Calculated properties

Al$_{2}$PBi [P3m1, trigonal], +2.4% biaxial strain in the (11-20) plane / DFT-r2SCAN / calculated bandgap energy 0.00 eV
GeSi$_{2}$N$_{4}$ [P2$_{1}$/m, monoclinic], +1.6% uniaxial strain along [010] / rSCAN / calculated bandgap energy 4.09 eV
M'-type yttrium tantalate, -2.25% biaxial strain in the (001) plane, other dimensions held / HSE06@PBE / calculated bandgap energy 5.98 eV; vs lab value: unstrained YTaO4 (P2/c): band gap 5.1 eV (powder, absorption edge and luminescence excitation)
Al$_{3}$InSbAs$_{3}$ [Cm, monoclinic] / DFT-r2SCAN / calculated bandgap energy 1.35 eV